DFT-PBEsol predicts that trigonal intermetallic CoCu3Al4 in P3m1, No. 156 has a mean atomic volume of 13.3 Å³/atom.

DFT (r2SCAN) predicts that B2 InPd (-1.5% uniaxial strain along [001]) has a density of states within about 0.2 eV of the Fermi energy of 0.317 states/eV per atom, a Fermi velocity averaged over the Fermi surface of 11.45 10⁵ m/s, an elastic strain energy of 0.565 meV atom⁻¹ and an axial stress under uniaxial loading (tensile positive) of -0.671 GPa.

DFT (r2SCAN) gives CdZnNI in R3m a density of 6.957 g/cm^3, an average nearest-neighbor distance of 2.462 angstrom, a lattice parameter a of 3.597 angstrom, a c-axis length of 20.37 angstrom and an average of the 3 shortest interatomic distances from the Cd site of 2.502 angstrom.

optB88-vdW gives orthorhombic tungsten rhenium oxide (WRe3O12) in Pmm2, No. 25 a calculated electronic band gap of 0.00 eV.

PET-MAD-S 1.6 (machine-learned potential) gives orthorhombic zirconium tantalum niobium nitride (Zr2TaNbN4) in Pmm2, No. 25 (+1% biaxial strain in the (001) plane) an elastic strain energy of 3.864 meV atom⁻¹ and an average in-plane stress (tensile positive) of 5.402 GPa.

DFT-PBEsol gives monoclinic Fe2SSe in P21/m, No. 11 (-3% uniaxial strain along [100], other dimensions held) (remark: doubtful) a density of states within about 0.2 eV of the Fermi energy of 0.400 states/eV per atom.

DFT-PBEsol gives CdMnO2 in R-3m (+2.4% biaxial strain in the (0001) plane, other dimensions held) (remark: doubtful) a density of states within about 0.2 eV of the Fermi energy of 0.156 states/eV per atom and an electron spin polarization in an energy window around EF of 85.04 %.

DFT-PBE gives orthorhombic intermetallic ZrReFe in Amm2, No. 38 a mean atomic volume of 16.1 Å³/atom.

PBEsol+D3(BJ) gives orthorhombic Br2HNaZn in Pmmm, No. 47 an electron effective mass of 0.63 m_e.

r2SCAN+rVV10 predicts that W3TaSe3Te5 in Pm has a density of states within about 0.4 eV of the Fermi energy of 0.289 states/eV per atom.

MACE-MPA-0 (machine-learned potential) gives monoclinic Ge3N8Si3 in C2, No. 5 a K0 of 210 GPa.

DFT (r2SCAN) gives rhombohedral lithium manganese cobalt oxide (Li4MnCo3O8) in R-3m, No. 166 a maximum local spin moment of 2.841 μ_B.

DFT (LDA) predicts that orthorhombic intermetallic Fe2MnPt3Ni2 in Cmmm, No. 65 has a magnetic moment of 1.40 μB/atom.

DFT (r2SCAN) gives orthorhombic scandium tantalum oxide (ScTaO4) in Pnc2, No. 30 (-1.6% uniaxial strain along [001]) an elastic strain energy of 1.724 meV atom⁻¹ and an axial stress under uniaxial loading (tensile positive) of -2.960 GPa.

DFT (r2SCAN) predicts that monoclinic yttrium gallium aluminum nitride (Y2GaAlN4) in P2/m, No. 10 has a mean atomic volume of 11.7 Å³/atom.

DFT-PBE predicts that tetragonal copper sulfide (CuS) in P42/mmc, No. 131 has a density of states within about 0.2 eV of the Fermi energy of 0.388 states/eV per atom and a Fermi velocity averaged over the Fermi surface of 6.265 10⁵ m/s.

In experiments on unstrained PbS0.5Se0.5 (alloy, Fm-3m), the band gap is 0.33 eV (300 K). WC gives tetragonal Pb2SSe in P4/nmm, No. 129 (+1.5% biaxial strain in the (001) plane) (remark: doubtful: the result may owe much to the strain of another method's geometry) a calculated smallest valence-to-conduction band gap at the same k-point of 0.355 eV.

rigid-ion Morse (force field) gives rhombohedral GeO6SnZn2 in R3, No. 146 a C44 of 105.8 GPa.

revPBE predicts that TaNbN2 in P-6m2 has a DOS(EF) of 0.184 states/eV per atom and a Fermi velocity averaged over the Fermi surface of 4.620 10⁵ m/s.

MACE-MPA-0 (machine-learned potential) predicts that monoclinic AgGaSeTe in Cc, No. 9 (-1.2% biaxial strain in the (001) plane) has a mean atomic volume of 28.5 Å³/atom.

DFT (LDA) gives cubic cesium silver manganese fluoride (Cs2AgMnF6) in Fm-3m, No. 225 a magnetic moment of 0.40 μB/atom.

DFT (LDA) predicts that monoclinic silver copper chloride (Ag3Cu2Cl5) in C2/m, No. 12 (-1% biaxial strain in the (010) plane) has a calculated smallest valence-to-conduction band gap at the same k-point of 0.630 eV.

DFT-PBE gives WC-type CMo (-1% uniaxial strain along [0001]) (remark: without LO-TO splitting) a highest Γ-point phonon frequency of 599 cm⁻¹.

CHGNet 0.3.0+D3(BJ) (machine-learned potential) gives orthorhombic AuHO in Aem2, No. 39 (-1.6% biaxial strain in the (100) plane) an elastic strain energy of 1.771 meV atom⁻¹ and an average in-plane stress (tensile positive) of -1.422 GPa.